Computed values

## rocksalt NaBr, under 4 GPa
DFT-PBEsol results
single-crystal elastic constant C44: 9.94 GPa
isotropic Poisson ratio (VRH): 0.311
longitudinal sound velocity vl (polycrystalline): 4.085 km/s
shear sound speed (polycrystalline): 2.140 km/s
θD from the mean sound velocity: 251.8 K
measured: NaBr (Fm-3m) at ambient pressure: C44 9.98 GPa (300 K), longitudinal speed of sound 3.28 km/s (at 298 K); NaBr (cubic, Fm-3m) at ambient pressure: Poisson's ratio 0.26 (293 K, polycrystal average from single-crystal data), Debye temperature 225 K (single crystal); NaBr (rock salt, Fm-3m) at ambient pressure: transverse speed of sound 1.928 km/s (298 K, Hill average of single-crystal elastic constants, ultrasonic pulse)

## AgSn3 (P-6m2)
PET-OMat-S (machine-learned potential) results
single-crystal elastic constant C44: 10.75 GPa
isotropic Poisson ratio (VRH): 0.388
longitudinal sound velocity vl (polycrystalline): 2.987 km/s
shear sound speed (polycrystalline): 1.278 km/s
θD from the mean sound velocity: 146.4 K

## ScAg2Ga (#225)
DFT-PBEsol results
single-crystal elastic constant C44: 54.63 GPa
isotropic Poisson ratio (VRH): 0.405

## B2 MgAg (#221)
DFT-PBEsol results
single-crystal elastic constant C44: 55.94 GPa
isotropic Poisson ratio (VRH): 0.309
longitudinal sound velocity vl (polycrystalline): 4.316 km/s
shear sound speed (polycrystalline): 2.270 km/s
θD from the mean sound velocity: 290.0 K
measured: C44 48 GPa (B2, single crystal, 298 K)

## TiWRuAg (P4mm)
MACE-MPA-0 (machine-learned potential) results
remark: doubtful: it relaxed to a cell whose proportions differ from the given one's by over 8%
single-crystal elastic constant C44: 77.78 GPa
isotropic Poisson ratio (VRH): 0.369
longitudinal sound velocity vl (polycrystalline): 4.675 km/s
shear sound speed (polycrystalline): 2.128 km/s
θD from the mean sound velocity: 284.7 K

## TiTa2Ru3 (#123)
PET-OMAD-S (machine-learned potential) results
single-crystal elastic constant C44: 87.93 GPa
isotropic Poisson ratio (VRH): 0.362
longitudinal sound velocity vl (polycrystalline): 5.065 km/s
shear sound speed (polycrystalline): 2.356 km/s
θD from the mean sound velocity: 320.3 K

## WP (#109)
PET-OMAD-S (machine-learned potential) results
single-crystal elastic constant C44: 93.38 GPa
isotropic Poisson ratio (VRH): 0.325
longitudinal sound velocity vl (polycrystalline): 5.498 km/s
shear sound speed (polycrystalline): 2.799 km/s
θD from the mean sound velocity: 384.8 K
measured: WP (Pnma): Debye temperature 472 K (single crystal, calorimetric, low-temperature specific heat)

## Ru3Rh (P-6m2)
MACE-MPA-0 (machine-learned potential) results
single-crystal elastic constant C44: 161.2 GPa
isotropic Poisson ratio (VRH): 0.261
longitudinal sound velocity vl (polycrystalline): 6.992 km/s
shear sound speed (polycrystalline): 3.979 km/s
θD from the mean sound velocity: 547.5 K

## ZrCoAs (F-43m)
DFT-r2SCAN results
single-crystal elastic constant C44: 82.73 GPa
isotropic Poisson ratio (VRH): 0.269
longitudinal sound velocity vl (polycrystalline): 6.085 km/s
shear sound speed (polycrystalline): 3.421 km/s
θD from the mean sound velocity: 447.0 K

## GaB2P3 (#156)
DFT-PBEsol results
single-crystal elastic constant C44: 77.54 GPa
isotropic Poisson ratio (VRH): 0.221
empirically estimated Vickers hardness: 12.77 GPa
longitudinal sound velocity vl (polycrystalline): 8.086 km/s
shear sound speed (polycrystalline): 4.841 km/s
θD from the mean sound velocity: 659.6 K

## antifluorite Be2B
DFT-PBEsol results
single-crystal elastic constant C44: 133.1 GPa
isotropic Poisson ratio (VRH): 0.194
longitudinal sound velocity vl (polycrystalline): 12.19 km/s
shear sound speed (polycrystalline): 7.507 km/s
θD from the mean sound velocity: 1240 K
measured: longitudinal speed of sound 12.7 km/s (ceramic, contains BeO and BeB2 impurities, some porosity), transverse speed of sound 8 km/s (ceramic, contains BeO and BeB2 impurities, some porosity)

## Heusler ScCu2In (#225)
DFT (LDA) results
single-crystal elastic constant C44: 85.21 GPa
isotropic Poisson ratio (VRH): 0.305
longitudinal sound velocity vl (polycrystalline): 5.009 km/s
shear sound speed (polycrystalline): 2.651 km/s
θD from the mean sound velocity: 356.7 K

## Rh3Ni (#187)
PET-OMAD-S (machine-learned potential) results
single-crystal elastic constant C44: 83.71 GPa
isotropic Poisson ratio (VRH): 0.316
longitudinal sound velocity vl (polycrystalline): 5.975 km/s
shear sound speed (polycrystalline): 3.098 km/s
θD from the mean sound velocity: 441.2 K

## chalcopyrite AgAlS2
PET-OMAD-S (machine-learned potential) results
single-crystal elastic constant C44: 20.47 GPa
isotropic Poisson ratio (VRH): 0.380
longitudinal sound velocity vl (polycrystalline): 4.907 km/s
shear sound speed (polycrystalline): 2.158 km/s
θD from the mean sound velocity: 264.1 K

## In3GaAs4 (#115)
PET-OMAD-S (machine-learned potential) results
single-crystal elastic constant C44: 34.56 GPa
isotropic Poisson ratio (VRH): 0.294
empirically estimated Vickers hardness: 3.867 GPa
longitudinal sound velocity vl (polycrystalline): 3.985 km/s
shear sound speed (polycrystalline): 2.154 km/s
θD from the mean sound velocity: 239.0 K

## Pb2CdTe3 (#164)
DFT-PBEsol results
single-crystal elastic constant C44: 24.76 GPa
isotropic Poisson ratio (VRH): 0.323
longitudinal sound velocity vl (polycrystalline): 3.033 km/s
shear sound speed (polycrystalline): 1.550 km/s
θD from the mean sound velocity: 164.2 K

## SnN3 (#166)
DFT-PBEsol results
single-crystal elastic constant C44: 49.82 GPa
isotropic Poisson ratio (VRH): 0.292
longitudinal sound velocity vl (polycrystalline): 5.332 km/s
shear sound speed (polycrystalline): 2.889 km/s
θD from the mean sound velocity: 432.5 K

## NbMo2 (#139)
PET-OMAD-S (machine-learned potential) results
single-crystal elastic constant C44: 64.39 GPa
isotropic Poisson ratio (VRH): 0.342
longitudinal sound velocity vl (polycrystalline): 5.779 km/s
shear sound speed (polycrystalline): 2.834 km/s
θD from the mean sound velocity: 376.2 K

## WC-type MoC, under 5 GPa
PET-OMAD-S (machine-learned potential) results
single-crystal elastic constant C44: 221.5 GPa
isotropic Poisson ratio (VRH): 0.236
longitudinal sound velocity vl (polycrystalline): 8.453 km/s
shear sound speed (polycrystalline): 4.971 km/s
θD from the mean sound velocity: 761.2 K
measured: MoC (hexagonal) at ambient pressure: Poisson's ratio 0.204; MoC (phase not stated) at ambient pressure: Debye temperature 620 K

## TaTiC (#156)
PET-OMAD-S (machine-learned potential) results
remark: doubtful: the cell is unstable against strain in DFT
single-crystal elastic constant C44: 68.16 GPa
isotropic Poisson ratio (VRH): 0.276
longitudinal sound velocity vl (polycrystalline): 5.507 km/s
shear sound speed (polycrystalline): 3.063 km/s
θD from the mean sound velocity: 429.9 K

## YScAlN3 (#156)
PET-OMAD-S (machine-learned potential) results
single-crystal elastic constant C44: 115.8 GPa
isotropic Poisson ratio (VRH): 0.251
longitudinal sound velocity vl (polycrystalline): 8.387 km/s
shear sound speed (polycrystalline): 4.834 km/s
θD from the mean sound velocity: 714.0 K

## InB2P3 (#119)
PET-OMAD-S (machine-learned potential) results
single-crystal elastic constant C44: 75.13 GPa
isotropic Poisson ratio (VRH): 0.274
empirically estimated Vickers hardness: 9.353 GPa
longitudinal sound velocity vl (polycrystalline): 6.919 km/s
shear sound speed (polycrystalline): 3.861 km/s
θD from the mean sound velocity: 515.8 K

## O3-NaCoO2
DFT-PBEsol results
single-crystal elastic constant C44: 76.85 GPa
highest zone-center phonon frequency of the computed cell: 576.9 cm^-1
isotropic Poisson ratio (VRH): 0.246
longitudinal sound velocity vl (polycrystalline): 7.366 km/s
shear sound speed (polycrystalline): 4.276 km/s
θD from the mean sound velocity: 672.4 K

## InAlPSb (#156)
PET-OMAD-S (machine-learned potential) results
single-crystal elastic constant C44: 22.25 GPa
isotropic Poisson ratio (VRH): 0.298
empirically estimated Vickers hardness: 4.016 GPa
longitudinal sound velocity vl (polycrystalline): 4.528 km/s
shear sound speed (polycrystalline): 2.429 km/s
θD from the mean sound velocity: 268.8 K

## B2 CaCd
DFT-PBEsol results
single-crystal elastic constant C44: 32.96 GPa
isotropic Poisson ratio (VRH): 0.258
longitudinal sound velocity vl (polycrystalline): 3.685 km/s
shear sound speed (polycrystalline): 2.103 km/s
θD from the mean sound velocity: 232.6 K

## Mo3Ni (#221)
DFT-PBEsol results
single-crystal elastic constant C44: 147.7 GPa
isotropic Poisson ratio (VRH): 0.352
longitudinal sound velocity vl (polycrystalline): 6.074 km/s
shear sound speed (polycrystalline): 2.901 km/s
θD from the mean sound velocity: 402.4 K

## AuAgCd2 (Fm-3m)
DFT (LDA) results
single-crystal elastic constant C44: 60.59 GPa
isotropic Poisson ratio (VRH): 0.427

## InBNP (P3m1)
PET-OMAD-S (machine-learned potential) results
single-crystal elastic constant C44: 41.78 GPa
isotropic Poisson ratio (VRH): 0.287
longitudinal sound velocity vl (polycrystalline): 6.511 km/s
shear sound speed (polycrystalline): 3.558 km/s
θD from the mean sound velocity: 493.1 K

## wurtzite InN (P63mc), at 1.5 GPa
DFT-PBEsol results
single-crystal elastic constant C44: 47.64 GPa
isotropic Poisson ratio (VRH): 0.333
longitudinal sound velocity vl (polycrystalline): 5.526 km/s
shear sound speed (polycrystalline): 2.762 km/s
θD from the mean sound velocity: 372.2 K
measured: InN (P63mc): C44 55 GPa (film, grazing-incidence inelastic x-ray scattering); InN (P63mc) at ambient pressure: Debye temperature 660 K (298 K)

## VGeSi (#129)
PET-OMat-S (machine-learned potential) results
single-crystal elastic constant C44: 149.4 GPa
isotropic Poisson ratio (VRH): 0.225

## KLiSe (#129)
PET-OMAD-S (machine-learned potential) results
single-crystal elastic constant C44: 13.68 GPa
isotropic Poisson ratio (VRH): 0.242
longitudinal sound velocity vl (polycrystalline): 3.938 km/s
shear sound speed (polycrystalline): 2.298 km/s
θD from the mean sound velocity: 263.9 K

## Pt
DFT-PBEsol results
single-crystal elastic constant C44: 74.83 GPa
direction-averaged Drude plasma frequency: 8.881 eV
bulk resistivity × MFP, directional mean: 3.454 10⁻¹⁶ Ω m²
isotropic Poisson ratio (VRH): 0.396
longitudinal sound velocity vl (polycrystalline): 4.171 km/s
shear sound speed (polycrystalline): 1.735 km/s
measured: C44 73.4 GPa (single crystal, 300 K, inelastic X-ray scattering), plasma energy 5.1 eV, Poisson's ratio 0.39, longitudinal speed of sound 4.131 km/s (298 K, quasi-isotropic), transverse speed of sound 1730 m/s, or 1.73 km/s (293 K)